Calculated properties

Crystal; Symmetry; System; Theory; Result
BaTa2O3(AsO4)2; R32; -; PBEsol; total magnetic moment per atom 0.00 μ_B/atom
GaZrAu2; Fm-3m, No. 225; -; r2SCAN; volume per atom 18.1 Å³/atom
SiC: 4H-SiC with 1 B and 1 N added, and 1 C removed, structure 15399e; -; -; PBEsol; energy relative to the starting structure -2.45 eV
SnSr2Se3; Imm2, No. 44; -; r2SCAN+rVV10; total magnetic moment per atom 0.00 μ_B/atom
BaNaHTe; P-6m2, No. 187; (11-20) surface; r2SCAN+rVV10; γ_surf 0.45 J m⁻²
CuI; Pbam; -; r2SCAN+rVV10; total magnetic moment per atom 0.00 μ_B/atom
Al2H3F3; R32, No. 155; -; r2SCAN; E_g^dir (r2SCAN starting bands) 4.94 eV
VBa2N3; Cmce, No. 64; -; r2SCAN; total magnetic moment per atom 0.00 μ_B/atom
AlGaSiO5; P-1, No. 2; -; r2SCAN; "self-trapping energy of the hole polaron 0.67 eV; position of the hole polaron level relative to the valence band edge 2.26 eV"
melilite-type ZnCa2Ge2O7; -; -; r2SCAN; formation enthalpy -2.36 eV atom⁻¹
Tl2AlTeI3; P21; -; r2SCAN with spin-orbit coupling; "r²SCAN spin-splitting energy ΔE at the VBM 50 meV; α_R (VBM, r2SCAN) 0.36 eV Å; fraction of the valence-band-edge spin texture along a single axis (r2SCAN) 89 %; overall uniaxial spin fraction at the valence band maximum in r²SCAN 87 %; r²SCAN spin-splitting energy ΔE at the CBM 31 meV"
LiCa3SbO6; R-3c; -; a hybrid's calculation of manganese's light (HSE06 ΔSCF on r2SCAN+U's structure, scaled to measurement); E(²E) of Mn⁴⁺ 1.78 eV